Simulation summary

crystal  symmetry  system  measured  theory  remark  computed band-gap energy [eV]
monoclinic Ca<sub>2</sub>HfZrSbP<sub>3</sub>  Pm  ε<sub>biax</sub> = -1% in the (001) plane  -  HSE03+SOC  -  0.00
wurtzite BP  -  -  BP (F-43m): band gap = 2.0 eV (300 K)  HSE  -  1.70
ZnAl2Se4  I-42m  -  ZnAl2Se4 (I-4): band gap = 3.52 eV (13 K, optical energy gap)  LDA (VWN)  -  1.86
monoclinic Pb<sub>2</sub>Cd<sub>2</sub>SSe<sub>3</sub>  Pm  applied [001]–[010] shear of +3.6%  -  HSE  -  0.96
orthorhombic Cs<sub>4</sub>Au<sub>2</sub>BiSb  Amm2  -  -  GGA-PBEsol  -  1.05
Hg3As2Br2  P-1  -  -  GW (G0W0 from HSE06)  -  1.57
rhombohedral InAl<sub>2</sub>BP<sub>4</sub>  R3m  -  -  HSE  -  0.97
tetragonal La2RuCuC  P4/mmm  -  -  HSE  -  0.00
CuGa3P2Te2  P-4m2  on the lattice of CuIn3P2Te2  -  HISS  -  0.87
GeSi2  I41/amd  at 0.5 GPa  -  vdW-DF-C09  -  0.42
tetragonal KAuTe<sub>2</sub>  P4/mbm  with the lattice vectors of KAuSe<sub>2</sub>  -  DFT-LDA  doubtful: the gap is so narrow that the bands may be crossed or inverted  0.11
tetragonal VPd<sub>7</sub>  I4/mmm  uniaxial strain ε = -1% along [110]  -  HSE  -  0.00